ZrHf₂S₆, atomically thin sheet by r2SCAN+rVV10 => electron affinity 5.20 eV
rocksalt strontium monosulfide, +2% [001] uniaxial strain by r2SCAN meta-GGA => lowest optical phonon at the zone centre (negative if imaginary) 156.0 cm⁻¹
ZrWO₅ (space group I4mm) by PBE0 => calculated smallest direct gap 3.508 eV
Co₅Ni (space group P2/m), (001) in-plane biaxial strain of +1.5% by WC => net magnetic moment 1.47 μB/atom
MgScGaO₄ (space group R3m) by GGA-PBEsol => mean electron effective mass 0.41 m_e
InGaO₃ (space group R3̄), -4.5% [112̄0] uniaxial strain by GGA-PBE => calculated smallest direct gap 1.559 eV; vs lab value: unstrained InGaO3 (β-Ga2O3 type, C2/m): band gap = 3.3 eV (approximate)
HfZrVN₃ (space group P3m1) by GGA-PBEsol (remark: doubtful) => formation energy -1.67 eV/atom
MgZnGe₂O₆ (space group R3) by SevenNet-0 (machine-learned potential) (remark: without LO-TO splitting) => highest zone-center phonon frequency 663 cm-1
Ni4SiGe (space group P-6m2) by GGA-PBEsol => lattice constant a 3.926 Å, lattice constant c 4.973 Å, density 8.393 g/cm³, mean distance to the nearest neighbour 2.326 Å
BN (boron nitride) (space group P6̄m2), 1 GPa by HSE06@PBE => calculated smallest direct gap 5.759 eV; vs lab value: BN (hexagonal (layered), P63/mmc): smallest direct gap = 6.42 eV (film, 300 K, photocurrent excitation spectroscopy)
FeCrO₄ (ferrous chromate), atomically thin sheet, in-plane uniaxial ε = -1.5%, ⊥ shortest lattice translation by GGA-PBE => net magnetic moment 0.74 μB/atom
Pb2FeTaO6 (space group Pmm2), +1% biaxial strain in the (010) plane by GGA-PBE (remark: not the ground state) => density of states within about 0.2 eV of the Fermi level 0.195 states/eV per atom, spin polarisation near the Fermi level -51.46 %, largest spin moment on one atom 3.714 μB, energy relative to the unstrained cell 0.957 meV/atom, mean in-plane stress, positive in tension 1.653 GPa; vs lab value: unstrained Pb2FeTaO6 (alloy, R3m): ordered moment = 3.08 μB (for Fe, 10 K, neutron powder diffraction)
TiO₂ (titanium(IV) oxide) (space group P4₂/nmc) by GW (G₀W₀@PBE) => calculated band gap 3.84 eV; vs lab value: TiO2 (anatase, I41/amd): band gap = 3.23 eV
CoSi (cobalt monosilicide) (space group Fm3̄m) by rSCAN => density of states within about 0.2 eV of the Fermi level 0.646 states/eV per atom
B2 AlNi (space group Pm-3m), +1.5% biaxial strain in the (111) plane by EAM (force field) (remark: without LO-TO splitting) => highest zone-center phonon frequency 329 cm-1
In₂GaAlO₆ (space group R3) by MACE-MPA-0 (machine-learned potential) => volume 11.2 Å³/atom
KCu₄In₆ (space group P6̄m2) by r2SCAN meta-GGA => density 7.142 g/cm³, mean distance to the nearest neighbour 2.781 Å, lattice constant a 7.777 Å, lattice constant c 4.360 Å, mean distance from the Cu site to its first shell of neighbours 2.760 Å
marcasite-type iron diselenide by DFT-LDA (remark: doubtful) => volume 16.1 Å³/atom; vs lab value: volume = 16.61 Å³/atom (diffraction)
Ag₃In₅ (space group Amm2) by PET-OMat-S (machine-learned potential) => formation energy 0.02 eV/atom
WMoS₃Se (space group P3m1), (0001) in-plane biaxial strain of -1.2% by GFN1-xTB (tight binding) (remark: doubtful: it relaxed to a cell whose proportions differ from the given one's by over 8%) => volume 17.4 Å³/atom
PdTe2 (space group P-3m1), +1% uniaxial strain along [1-100] by GGA-PBEsol => calculated band gap 0.00 eV; vs lab value: unstrained PdTe2 (P-3m1): band gap = 0 eV (a metal, no gap)
WS₂ (tungsten(IV) sulfide) (space group P6₃/mmc) by DFT-LDA => volume 17.1 Å³/atom; vs lab value: volume = 17.68 Å³/atom (diffraction)
SnS2 (space group I-42d), +3.6% shear strain between [001] and [110] by PBE0@PBE => calculated smallest direct gap 3.186 eV; vs lab value: unstrained SnS2 (CdI2 type, P-3m1): smallest direct gap = 2.88 eV (single crystal, forbidden direct transitions, optical absorption)
ScNbO₄ (scandium orthoniobate) (space group P4̄m2), 10 GPa by GGA-PBEsol => change in volume -4.671 %